Ca2CoNi3 (C2/m) by HSE12 → average DOS within approximately ±0.4 eV of the Fermi level 0.232 states/eV per atom, spin polarisation near the Fermi level -1.53 %, largest atomic spin magnetic moment 1.875 μ_B
ordered Mg3Pd4Sb0.5As0.5 (P2/m) by OFR2 → average DOS within approximately ±0.4 eV of the Fermi level 0.343 states/eV per atom
L10-ordered PtFe by LDA+SOC (remark: not the ground state) → average DOS within approximately ±0.4 eV of the Fermi level 1.312 states/eV per atom, largest atomic spin magnetic moment 2.594 μ_B, largest magnitude of the atomic orbital moment μL 0.066 μ_B [experimental value: ordered moment = 2.8 μB (for Fe, by neutron diffraction, on a bulk sample)]
ordered Ge2.5Si2.5C (Cm), [010] axis strained uniaxially by +2.4% by MS-PBEl → average DOS within approximately ±0.4 eV of the Fermi level 0.097 states/eV per atom
ordered Ni3Al0.5Ga0.5Si2 (P6/mmm) by HISS → average DOS within approximately ±0.4 eV of the Fermi level 0.222 states/eV per atom
NbMoSiC3 (P3m1), P3m1 ordering, 21% unlike pairs by r2SCAN (remark: doubtful: a label or description may not fit the structure that was computed) → average DOS within approximately ±0.4 eV of the Fermi level 0.456 states/eV per atom, relative energy taking the P3m1 atomic ordering with 14% unlike-species pairs as zero 3.144 meV atom⁻¹
YCo3 (R-3m), [0001] axis strained uniaxially by +0.8% by vdW-DF-cx → average DOS within approximately ±0.4 eV of the Fermi level 1.369 states/eV per atom, spin polarisation near the Fermi level -53.85 %, largest atomic spin magnetic moment 1.372 μ_B [experimental value: unstrained YCo3 (R-3m): ordered moment = 0.4 μB (single crystal, for Co, polarised neutron diffraction)]
Nb4MoSi3C8 (P3m1), +0.8% biaxial strain in the (0001) plane by SOGGA (remark: doubtful: the average over energy may be far from the value at the Fermi level itself, and can even change the other way) → average DOS within approximately ±0.4 eV of the Fermi level 0.462 states/eV per atom
Nb8Co4SnSb3 (Cm) by r2SCAN → average DOS within approximately ±0.4 eV of the Fermi level 0.709 states/eV per atom
Ta4MoRuC2N4 (Cm), +1.5% biaxial strain parallel to (001) by PBEsol → average DOS within approximately ±0.4 eV of the Fermi level 0.447 states/eV per atom, ΔE vs. the undeformed cell 6.930 meV atom⁻¹, mean biaxial stress (tension positive) 6.232 GPa
BaFePtP2 (F222) by LDA+SOC → average DOS within approximately ±0.4 eV of the Fermi level 0.696 states/eV per atom, largest atomic spin magnetic moment 1.065 μ_B, largest magnitude of the atomic orbital moment μL 0.064 μ_B
CoNi2Al8 (P-1) by PBEsol (remark: doubtful: it relaxed to a cell whose proportions differ from the given one's by over 8%) → average DOS within approximately ±0.4 eV of the Fermi level 0.366 states/eV per atom, shear modulus (VRH average) 55.95 GPa, modulus of elasticity (Hill average) 142.7 GPa, Poisson's ratio (Voigt–Reuss–Hill average) 0.275, polycrystalline P-wave velocity 6.705 km s⁻¹, transverse wave speed cT in a polycrystalline solid 3.734 km s⁻¹
BaPb3 (R-3m), uniaxial strain ∥ [0001]: +2.25%, transverse dimensions constant by PBEsol+D3(BJ) → average DOS within approximately ±0.4 eV of the Fermi level 0.518 states/eV per atom
Fe5Co6Ga (Cmmm), shear strain of +0.75% between the [001] and [010] directions by PBEsol → average DOS within approximately ±0.4 eV of the Fermi level 0.768 states/eV per atom, spin polarisation near the Fermi level -57.53 %, largest atomic spin magnetic moment 2.778 μ_B, ΔE vs. the undeformed cell 0.296 meV atom⁻¹, shear component of the stress tensor 1.135 GPa
CaY3Zn8 (R3m) by r2SCAN (remark: doubtful: the average over energy may be far from the value at the Fermi level itself, and can even change the other way) → average DOS within approximately ±0.4 eV of the Fermi level 0.497 states/eV per atom
PdSe2 (Fd-3m) by rVV10 → average DOS within approximately ±0.4 eV of the Fermi level 0.356 states/eV per atom, total energy with respect to the Pnnm structure 39.16 meV atom⁻¹